First-principles data

When cubic MgAuAgIn in F-43m is calculated with hybrid DFT (HSE06) (remark: without LO-TO splitting), the highest zone-center phonon is 201 cm-1.
We ran MACE-MPA-0 (machine-learned potential) on hexagonal GdCuO2 in P63/mmc (remark: without LO-TO splitting) and found that its highest zone-center phonon is 691 cm-1.
We ran MACE-MPA-0 (machine-learned potential) on tetragonal Na3BiSe4 in I-42m (remark: without LO-TO splitting) and found that its highest zone-center phonon is 219 cm-1.
When MgZnGe in F-43m is calculated with GAM (remark: without LO-TO splitting), the highest zone-center phonon is 209 cm-1.
We ran PET-OMat-S (machine-learned potential) on trigonal Mn2CoPt9 in P-3m1 (remark: not the ground state; without LO-TO splitting) and found that its highest zone-center phonon is 200 cm-1.
When quaternary Heusler MnCoNiSn ((001) in-plane biaxial strain of +1%, no out-of-plane cell relaxation) is calculated with DFT-PBEsol (remark: without LO-TO splitting), the highest zone-center phonon is 227 cm-1.
We ran MACE-MPA-0 (machine-learned potential) on rhombohedral MgLa2HfO6 in R-3 (remark: without LO-TO splitting) and found that its highest zone-center phonon is 685 cm-1.
When tetragonal RhIr2Mg3 in P4/mmm (lattice parameters set to RhNi2Mg3 values) is calculated with DFT (r2SCAN) (remark: without LO-TO splitting), the highest zone-center phonon is 362 cm-1.
We ran SevenNet-0 (machine-learned potential) on BaMnSb in P4/nmm (remark: not the ground state; without LO-TO splitting) and found that its highest zone-center phonon is 151 cm-1.
We ran DFT (r2SCAN) on monoclinic Li2PbCl4 in C2/m (remark: without LO-TO splitting) and found that its highest zone-center phonon is 390 cm-1.
We ran PET-OMat-S (machine-learned potential) on Pb2SnSTe2 in P3m1 (+0.8% biaxial strain in the (0001) plane) (remark: without LO-TO splitting) and found that its highest zone-center phonon is 165 cm-1.
We ran DFT (r2SCAN) on rhombohedral Sc2PbSnO6 in R3 (remark: without LO-TO splitting) and found that its highest zone-center phonon is 666 cm-1.
We ran DFT-PBEsol on wurtzite InSb (+0.75% strain applied along the [0001] axis) (remark: without LO-TO splitting) and found that its highest zone-center phonon is 174 cm-1. Measurements on unstrained InSb (zincblende, F-43m) find a highest zone-centre phonon of 179.6 cm⁻¹ (300 K, polarized micro-Raman).
We ran hybrid DFT (HSE06) on rhombohedral PdNiF6 in R-3 (+2.25% shear, axes [0001] and [11-20]) (remark: without LO-TO splitting) and found that its highest zone-center phonon is 604 cm-1.
We ran DFT (r2SCAN) on rhombohedral Na2SrSnBr6 in R3 (remark: without LO-TO splitting) and found that its highest zone-center phonon is 160 cm-1.
When monoclinic As2Se3 in P21/c is calculated with MACE-MPA-0+D3(BJ) (machine-learned potential) (remark: doubtful: it relaxed to a cell whose proportions differ from the given one's by over 8%; without LO-TO splitting), the highest zone-center phonon is 254 cm-1.
When NaO2Cl in C2/c is calculated with DFT (r2SCAN) (remark: without LO-TO splitting), the highest zone-center phonon is 842 cm-1.
We ran DFT (r2SCAN) on rhombohedral In3GaAsBi3 in R3m (remark: without LO-TO splitting) and found that its highest zone-center phonon is 197 cm-1.
When Ga2BNP2 in Cm is calculated with PET-MAD-S 1.6 (machine-learned potential) (remark: without LO-TO splitting), the highest zone-center phonon is 868 cm-1.
We ran DFT-PBEsol on Au2CdZn in P4/mmm (remark: without LO-TO splitting) and found that its highest zone-center phonon is 159 cm-1.
We ran DFT-PBEsol on CuAu-type AgInS2 (remark: without LO-TO splitting) and found that its highest zone-center phonon is 289 cm-1.
We ran SevenNet-l3i5 (machine-learned potential) on Tl3TeBr in C2/m (-1.5% biaxial strain in the (100) plane) (remark: without LO-TO splitting) and found that its highest zone-center phonon is 100 cm-1.
We ran DFT-PBEsol on rhombohedral CdAlSbSe in R3m (remark: without LO-TO splitting) and found that its highest zone-center phonon is 338 cm-1.
When TaNi2Al in P4/mmm is calculated with DFT-PBEsol (remark: without LO-TO splitting), the highest zone-center phonon is 322 cm-1.
When orthorhombic Lu3NbO7 in Cmcm (lattice parameters set to La3NbO7 values) is calculated with DFT-PBEsol (remark: without LO-TO splitting), the highest zone-center phonon is 844 cm-1.
When trigonal TiSeTe in P-3m1 is calculated with rev-vdW-DF2 (remark: without LO-TO splitting), the highest zone-center phonon is 290 cm-1.
We ran DFT (r2SCAN) on orthorhombic Co4Pt in Immm (lattice parameters set to Co4Ni values) (remark: without LO-TO splitting) and found that its highest zone-center phonon is 309 cm-1.
We ran DFT-PBEsol on rhombohedral CdZrN2 in R-3m (remark: without LO-TO splitting) and found that its highest zone-center phonon is 583 cm-1.
We ran DFT-PBEsol on Ti3Pt2PdGa2Al in Amm2 (remark: without LO-TO splitting) and found that its highest zone-center phonon is 343 cm-1.
When ZrSn2S3Se3 in R3 is calculated with rVV10 (remark: without LO-TO splitting), the highest zone-center phonon is 305 cm-1.
When cubic MnAl in Pm-3m is calculated with DFT (LDA) (remark: without LO-TO splitting), the highest zone-center phonon is 356 cm-1.
When orthorhombic MgRuGa in Pmmm is calculated with DFT (r2SCAN) (remark: without LO-TO splitting), the highest zone-center phonon is 317 cm-1.